How well do first-principles methods describe Tm2Zn17 (R-3m)?

Volume. Calculations give 15.23 Å³/atom with DFT (r2SCAN). Experiment gives 15.91 Å³/atom (diffraction).